{"formula": "trigonal Al₆PAs₂Sb₃", "sg": "P3m1", "case": "-1.5% (0001) biaxial strain", "xc": "PBEsol", "remark": "without LO-TO splitting", "highest-frequency Γ mode without LO–TO splitting [cm^-1]": 420}
{"formula": "trigonal MgCd₂S₃", "sg": "P3m1", "case": "-1% (0001) biaxial strain", "xc": "HISS", "calculated direct gap E_g,dir [eV]": 2.974}
{"formula": "tetragonal HfTiGe₂O₈", "sg": "I-4", "case": "pressure: 2 GPa", "xc": "HSE06", "calculated band gap [eV]": 4.3}
{"formula": "tetragonal BaCa₄Cd", "sg": "P4/mmm", "xc": "PET-OMAD-S (machine-learned potential)", "elastic tensor component C44 [GPa]": 14.26, "ν (Hill average)": 0.255, "longitudinal sound speed in the polycrystalline material [km/s]": 3.304, "polycrystalline shear wave velocity [km/s]": 1.895, "Debye temperature Θ_D from the average sound velocity [K]": 185.7}
{"formula": "tetragonal TaCoIr₂", "sg": "I-4m2", "xc": "HSE12s", "calculated band gap [eV]": 0.0}
{"formula": "Ag2CuAsTe4", "sg": "I-4", "xc": "mTASK", "density of electronic states g(E) within roughly 0.2 eV on either side of the Fermi level [states/eV per atom]": 0.138}
{"formula": "tetragonal ZrCuGa₅", "sg": "P4/mmm", "xc": "r²SCAN", "mean atomic volume [Å³/atom]": 17}
{"formula": "tetragonal VNi₆Bi", "sg": "P4/mmm", "case": "-3% (001) biaxial strain", "xc": "WC", "density of electronic states g(E) within roughly 0.2 eV on either side of the Fermi level [states/eV per atom]": 0.786}
{"formula": "orthorhombic CsKPdCl₄", "sg": "Pmmm", "xc": "HSE06", "unit-cell parameter a [Å]": 4.390, "lattice constant b [Å]": 7.110, "cell length c [Å]": 7.748, "crystallographic density D_x [g/cm^3]": 2.885, "average nearest-neighbor distance ⟨d_NN⟩ [Å]": 2.634, "mean shortest distance from Cl to any other atom [Å]": 2.312}
{"formula": "tetragonal KMg₂GaO₄", "sg": "I-42m", "xc": "PBEsol", "formation energy [eV/atom]": -2.2}
{"formula": "V6CuAu", "sg": "Pm-3", "xc": "r²SCAN", "remark": "doubtful", "total magnetic moment per atom [μ_B/atom]": 0.3}
{"formula": "Pt2Rh3Au4", "sg": "Fmm2", "xc": "r²SCAN", "Rh–neighbour distance averaged over the 12 closest atoms [Å]": 2.806}
{"formula": "tetragonal MgHgSn₂P₄", "sg": "I-4", "case": "-1.6% uniaxial deformation along [001]", "xc": "PBEsol", "mean atomic volume [Å³/atom]": 25}
{"formula": "monoclinic MgHg₃SSe₂Te", "sg": "Cm", "case": "+2.4% (100) biaxial strain", "xc": "SevenNet-l3i5+D3(BJ) (machine-learned potential)", "mean atomic volume [Å³/atom]": 30}
{"formula": "orthorhombic BaAs₂InS₄", "sg": "I222", "case": "lattice fixed to that of BaAu₂InS₄", "xc": "PBEsol", "density of electronic states g(E) within roughly 0.2 eV on either side of the Fermi level [states/eV per atom]": 0.234}
{"formula": "Ti4Mn", "sg": "I4/m", "case": "on the lattice of Ti4Mo", "xc": "PBEsol", "lowest zone-centre optic mode frequency (negative when imaginary) [cm^-1]": 49.43}
{"formula": "orthorhombic Ti₄LiCu", "sg": "Cmmm", "xc": "PET-OMat-S (machine-learned potential)", "formation energy [eV/atom]": 0.0}
{"formula": "chalcopyrite AgInTe₂", "case": "+2.25% uniaxial deformation along [110]", "experiment": "unstrained AgInTe2 (I-42d): volume = 33.02 Å³/atom (diffraction)", "xc": "PBEsol+D3(BJ)", "mean atomic volume [Å³/atom]": 32}
{"formula": "tetragonal YSc₂InN₄", "sg": "I4/mmm", "case": "+2% uniaxial deformation along [110], cell otherwise fixed", "xc": "GW (G0W0@PBEsol)", "calculated direct gap E_g,dir [eV]": 1.636}
{"formula": "Al2PAs", "sg": "R3m", "xc": "PBEsol", "mean atomic volume [Å³/atom]": 22}
{"formula": "cubic Ba₂ZrMnO₆", "sg": "Fm-3m", "xc": "PBEsol", "remark": "not the ground state", "G_VRH [GPa]": 107.8, "E_VRH [GPa]": 268.1, "elastic tensor component C11 [GPa]": 324.2, "elastic tensor component C12 [GPa]": 98.94, "elastic tensor component C44 [GPa]": 104.8, "highest spin magnetic moment among all atomic sites [μB]": 2.479}
{"formula": "orthorhombic Ru₂RhNiAl₄", "sg": "Pmm2", "case": "-1% uniaxial deformation along [100]", "xc": "r²SCAN", "density of electronic states g(E) within roughly 0.2 eV on either side of the Fermi level [states/eV per atom]": 0.206, "energy relative to the unstrained structure [meV per atom]": 1.176, "axial stress under uniaxial loading (tensile positive) [GPa]": -2.907}
{"formula": "tetragonal RuCu₈", "sg": "I4/mmm", "case": "lattice fixed to that of RuNi₈", "xc": "MACE-MPA-0 (machine-learned potential)", "lowest zone-centre optic mode frequency (negative when imaginary) [cm^-1]": 141.4}
{"formula": "Ca2PtRh3", "sg": "R-3m", "xc": "PBEsol", "density of electronic states g(E) within roughly 0.2 eV on either side of the Fermi level [states/eV per atom]": 0.817, "G_VRH [GPa]": 65.89, "E_VRH [GPa]": 171.8, "elastic tensor component C11 [GPa]": 231.4, "elastic tensor component C12 [GPa]": 110.0, "elastic tensor component C13 [GPa]": 92.31}
{"formula": "trigonal GaBNSb", "sg": "P3m1", "case": "+1.2% (0001) biaxial strain", "xc": "r²SCAN", "electron-phonon resistivity at 300 K [micro-ohm cm]": 46}
{"formula": "hexagonal Rb₄Na₂AsP", "sg": "P-6m2", "xc": "PBEsol", "remark": "doubtful: the gap is so narrow that the bands may be inverted", "electron band mass [m0]": 0.10}
{"formula": "orthorhombic Ta₃Mn₃Ir₃Al₂Tl", "sg": "Imm2", "case": "-1.5% (001) biaxial strain", "xc": "HISS", "calculated direct gap E_g,dir [eV]": 1.681, "energy relative to the unstrained structure [meV per atom]": 9.215, "mean in-plane stress σ_∥ (positive = tensile) [GPa]": -6.809}
{"formula": "cubic GaAg₃", "sg": "Pm-3m", "xc": "rVV10", "remark": "without LO-TO splitting", "highest-frequency Γ mode without LO–TO splitting [cm^-1]": 152}
{"formula": "Mn2GaGe", "sg": "I4mm", "xc": "PBEsol", "mean atomic volume [Å³/atom]": 13}
{"formula": "rhombohedral Mg₂Pt₃As", "sg": "R-3m", "xc": "MS-PBEl", "density of electronic states g(E) within roughly 0.2 eV on either side of the Fermi level [states/eV per atom]": 0.307}
{"formula": "triclinic In₂IClBr₄", "sg": "P1", "xc": "LDA", "mean atomic volume [Å³/atom]": 31}
{"formula": "rhombohedral Be₂Cd₃S₃Te₂", "sg": "R3m", "xc": "PET-OMat-S (machine-learned potential)", "bulk elastic modulus [GPa]": 50}